Crystal  Space group  System  Theory  Remark  Result  expt.
rock-salt InN  Fm-3m  (110) plane strained biaxially by -0.8%  GGA-PBEsol  -  atomic volume 12.4 Å³ per atom  unstrained InN (P63mc): volume 15.39 Å³/atom (diffraction)
K2HgBr4  C2/m  -  r²SCAN  -  calculated bandgap 2.26 eV  -
Cs2NbOCl5  I4mm  -  r²SCAN  -  calculated smallest direct gap 2.514 eV  -
Cd3SnSe4  I-42m  -  r2SCAN+D3(BJ)  -  ε(0) 13.6  -
V2MoPd  P4/nmm  -  r2SCAN+D3(BJ)  -  density of states N(E) averaged over approximately E_F ± 0.2 eV 0.689 states/eV per atom  -
KCN  Pmmn  shear strain of +4.5% between the [001] and [100] directions  r²SCAN  -  ε(0) 4.4  unstrained KCN (Fm-3m): static permittivity 6.15 (298 K, at 2 MHz)
ZnSe  R3m  lattice parameters set to ZnS values  HSE  -  calculated bandgap 3.20 eV  ZnSe (F-43m): band gap 2.7 eV (p-type)
ordered BeZnS0.5Te1.5  Pmm2  -  HSE  -  wavenumber of the lowest-lying optical phonon at the Brillouin zone centre (negative if imaginary) 50.85 cm⁻¹  -
K3OI  Pm-3m  -  GGA-PBEsol  -  atomic volume 29.2 Å³ per atom  volume 29.49 Å³/atom (diffraction)
InGaAlN3  P3m1  (11-20) plane strained biaxially by -1%  PET-OMat-S (machine-learned potential)  -  Tr(κ_L)/3 at 300 K 63.23 W/mK; phonon thermal conductivity κ_ph in the plane normal to c at 300 K 73.40 W/mK; κ_L along the c axis at 300 K 42.90 W/mK; direction-averaged lattice contribution to the thermal conductivity at 300 K with every element isotopically pure 64.95 W/mK  -
FePt2Ni  P4/mmm  (001) plane strained biaxially by -0.5%  PET-OMat-S (machine-learned potential)  -  atomic volume 13.6 Å³ per atom  -
MgZrRuAg  P4mm  -  TM  -  density of states N(E) averaged over approximately E_F ± 0.2 eV 0.546 states/eV per atom; mean Fermi speed 4.112 10⁵ m/s  -
La6Al2CO  Fm-3m  -  PET-OMAD-S (machine-learned potential)  -  atomic volume 26.3 Å³ per atom  -
BiAsOS2  Ima2  -  SevenNet-0 (machine-learned potential)  -  atomic volume 19.8 Å³ per atom  -
CsKBaMnBr6  P3m1  -  r²SCAN  doubtful  directionally averaged hole effective mass (harmonic mean) 2.330 m0  -
Ni2Au  Fd-3m  -  r2SCAN-L  -  density of states N(E) averaged over approximately E_F ± 0.2 eV 0.994 states/eV per atom  -